First-principles data

compound  symmetry  case  theory  result  experimental value
ZrTiAl  P63/mmc  (11-20) surface  r²SCAN  surface formation energy 1.83 J/m^2  -
alpha-YC2  -  -  GGA-PBEsol  formation energy -0.22 eV/atom  formation enthalpy = -90.9 kJ/mol (give or take 0.059, at 298 K, by Knudsen effusion mass spectrometry)
CaPt5  #191  -  r²SCAN  volume 18.1 A^3/atom  -
YPt17O36  #164  (0001)-oriented surface  r²SCAN+rVV10  surface formation energy 0.26 J/m^2  -
ordered ZnTe0.5Se0.5  #160  -  the study of doping limits (r²SCAN, against HSE06's band edges)  n-type doping limit (E_CBM − EF) -0.24 eV; p-type Fermi level limit above Ev -0.69 eV  -
AgIn2AsSe2  #9  -  DD-r²SCANH with spin-orbit coupling  calculated energy gap 0.59 eV  -
BiMg4Al3Cr4S16  #10  -  r²SCAN  formation energy -1.21 eV/atom  -
Ti4NiC2  #63  (0 2 3)-oriented surface, nonmagnetic calculation  r²SCAN  workfunction 3.87 eV  -